[DFT (r2SCAN)] Na4Zn in I4/mmm: bulk modulus B = 10 GPa
[DFT (r2SCAN)] B3N2As in P3m1, under 2 GPa: ρ × λ parallel to the c axis = 51.50 10⁻¹⁶ Ω m²
[DFT-LDA] InAl3N3Sb in P3m1: ΔEf = -0.69 eV atom⁻¹
[DFT (r2SCAN)] Hf2N2O in I4/mmm (remark: doubtful): length of lattice vector c = 10.85 angstrom
[PET-OMat-S (machine-learned potential)] LiNbO2 in R3m: cell volume per atom = 10.0 Å3/atom [expt.: LiNbO2 (P63/mmc): volume = 9.66 Å³/atom (diffraction)]
[DFT (r2SCAN)] CuAl4Si in R-3m, cell parameters taken from PtAl4Si: intrinsic resistivity at 300 K = 13.8 uOhm cm
[PET-MAD-S 1.6+D3(BJ) (machine-learned potential)] ordered ZnSe0.25Te0.75 in Pmm2: Hill shear modulus = 25.53 GPa, E_Hill = 65.82 GPa, ν (Hill average) = 0.289, longitudinal sound velocity vl (polycrystalline) = 3.895 km/s, isotropic aggregate VS = 2.122 km/s, Debye temperature from elastic constants = 236.4 K
[DFT (r2SCAN)] HfTiNbIn in P4mm: cell volume per atom = 19.6 Å3/atom